Computed values

Crystal  Space group  System  Functional  Cell volume per atom [Å^3/atom]  experiment
tetragonal Ba₂CuSi₂O₇  P4̄2₁m  at 4 GPa  PBEsol  14.5  Ba2CuSi2O7 (P-421m) at ambient pressure: volume 15.19 Å³/atom (diffraction)
cubic UNi₂In  Fm3̄m  (001)-plane biaxial strain: +1.2%  SevenNet-l3i5 (machine-learned potential)  17.1  -
orthorhombic calcium zirconium trioxide  Pnma  (010)-plane biaxial strain: +1.6%  r2SCAN  13.3  unstrained CaZrO3 (Pnma): volume 12.87 Å³/atom (diffraction)
hexagonal PtCo₄In  P6̄m2  -  MACE-MPA-0 (machine-learned potential)  13.4  -